Calculated properties

CsLiCdO2 (C2/m) was studied in r2SCAN+D3(BJ)-ATM (remark: doubtful), where its direction-averaged hole mass mh (harmonic mean) equals 2.302 m₀.

Within SevenNet-0 (machine-learned potential), NaBiTi2O6 (R3) (on the lattice of NaBiHf2O6) is found to have a lowest optical-branch frequency at the BZ center (negative for an imaginary mode) of 57.81 cm^-1.

Within PBEsol, BaS2 (Immm) (remark: without LO-TO splitting) is found to have a highest phonon wavenumber at q = 0 (without LO–TO splitting) of 470 cm^-1. Measurements on BaS2 (C2/c) find a highest zone-centre phonon of 474 cm⁻¹ (nanostructure, Raman).

Within LDA, Be3ZnSe4 (P-43m) is found to have a calculated band gap of 2.77 eV.

KTlAu4Nb2S8 (Pm) was studied in PET-MAD-S 1.6 (machine-learned potential) (remark: without LO-TO splitting), where its highest phonon wavenumber at q = 0 (without LO–TO splitting) equals 420 cm^-1.

ZnHgTi2O6 (R3) (-1.2% [0001] uniaxial strain) was studied in LDA, where its calculated band gap equals 2.48 eV.

Within r2SCAN+D4, SrLu2O4 (Fd-3m) is found to have a calculated Eg^dir of 3.913 eV.

Within LDA, Cr4N (Cmmm) is found to have a DOS within ~0.2 eV of EF of 1.034 states/eV per atom.